Compound & Symmetry & System & Method & Remark & Result & experiment \\
\hline
Li4Te3S & P1 & - & r2SCAN meta-GGA & doubtful & ⟨ε_∞⟩ 9.369; long-wavelength refractive index n_∞ averaged over polarisation directions 3.061 & - \\
Ca3Al4Zn2 & P-62m, No. 189 & - & r2SCAN+rVV10 & doubtful & density of states within about 0.2 eV of the Fermi energy 0.425 states/eV per atom & - \\
HfSnS2Te2 & P3m1 & +3% uniaxial strain along [11-20], other dimensions held & HISS & - & density of states within about 0.2 eV of the Fermi energy 0.066 states/eV per atom & - \\
Mg2Zn2STe3 & Pmm2 & - & DFT-LDA & - & electron effective mass m* 0.14 m_0 & - \\
Cd6S5Se & P31m, No. 157 & - & Stillinger-Weber (force field) & - & volume per atom 25.3 A^3/atom & - \\
Ba4SbICl4 & Cm, No. 8 & - & r2SCAN meta-GGA & - & lowest zone-center optical phonon frequency (negative if imaginary) 38.74 cm-1; ⟨ε_∞⟩ 3.865; long-wavelength refractive index n_∞ averaged over polarisation directions 1.966 & - \\
ScNbSn & P4/nmm, No. 129 & - & HSE06 hybrid DFT & doubtful: the cell is unstable against strain in DFT & single-crystal elastic constant C11 88.99 GPa; single-crystal elastic constant C12 144.7 GPa; single-crystal elastic constant C13 72.03 GPa; single-crystal elastic constant C33 202.9 GPa; single-crystal elastic constant C44 44.59 GPa & - \\
K2NaLuF6 & I4/m, No. 87 & in the Rb2NaLuF6 lattice & DD-RSH-CAM & - & theoretical E_gap 13.27 eV & - \\
Ti4NbC4 & I4/m, No. 87 & - & r2SCAN+SOC & - & ΔH_f -0.94 eV atom⁻¹ & - \\
TaNi & P4/nmm, No. 129 & -0.75% isotropic strain within the (001) plane & DFT-LDA & - & density of states within about 0.2 eV of the Fermi energy 0.560 states/eV per atom; average v_F 4.458 10⁵ m/s; strain energy 1.374 meV atom⁻¹; average of the two in-plane principal stresses (tension taken as positive) -2.265 GPa & - \\
L12 TaIr3 & Pm-3m, No. 221 & under 6 GPa pressure & r2SCAN meta-GGA & - & density of states within about 0.2 eV of the Fermi energy 0.303 states/eV per atom; average v_F 6.828 10⁵ m/s & - \\
ZnGa2GeN4 & Pm & - & DFT-LDA & - & theoretical E_gap 1.11 eV & ZnGa2GeN4 (alloy, P63mc): band gap 3.02 eV \\
Ba3SrO4 & Cmmm, No. 65 & - & r2SCAN meta-GGA & without LO-TO splitting & ω_max(Γ) 416 cm-1 & - \\
ScTiP2 & P4/mmm & - & HSE06 hybrid DFT & - & ΔH_f -1.40 eV atom⁻¹ & - \\
SrCu2SiS3Se & P1, No. 1 & - & TASK & - & electron effective mass m* 0.46 m_0 & - \\
Rb2Na2HgAs2 & R-3m, No. 166 & - & PET-MAD-S 1.6 (machine-learned potential) & - & single-crystal elastic constant C11 26.35 GPa; single-crystal elastic constant C12 7.88 GPa; single-crystal elastic constant C13 9.33 GPa; single-crystal elastic constant C33 39.12 GPa; single-crystal elastic constant C44 -1.34 GPa & - \\
MgBe2ZnS4 & P-42m, No. 111 & -1% isotropic strain within the (001) plane & HSE06 hybrid DFT & - & relative change in the (001) interplanar spacing 0.943 % & - \\
CuGaAl & I4mm, No. 107 & - & MACE-MPA-0 (machine-learned potential) & - & ΔH_f -0.05 eV atom⁻¹ & - \\
In3AlPSb3 & Amm2, No. 38 & - & PET-MAD-S 1.6 (machine-learned potential) & - & volume per atom 31.1 A^3/atom & - \\
Ir4NiSi2 & R-3m, No. 166 & under biaxial strain of +4.5% in the (0001) plane, other dimensions fixed & PET-OMAD-S (machine-learned potential) & - & lowest zone-center optical phonon frequency (negative if imaginary) 69.08 cm-1 & - \\
YVS4 & P-1, No. 2 & - & LDA+U & - & volume per atom 22.8 A^3/atom & - \\
BaSrPdSi & R3m, No. 160 & - & optB86b-vdW & - & ΔH_f -0.56 eV atom⁻¹ & - \\
CsRbHgGeSe4 & I-4, No. 82 & - & GGA-PBEsol & - & ΔH_f -0.68 eV atom⁻¹ & - \\
Ca4PbTeSe4 & I4/m, No. 87 & - & r2SCAN meta-GGA & - & ΔH_f -1.90 eV atom⁻¹ & - \\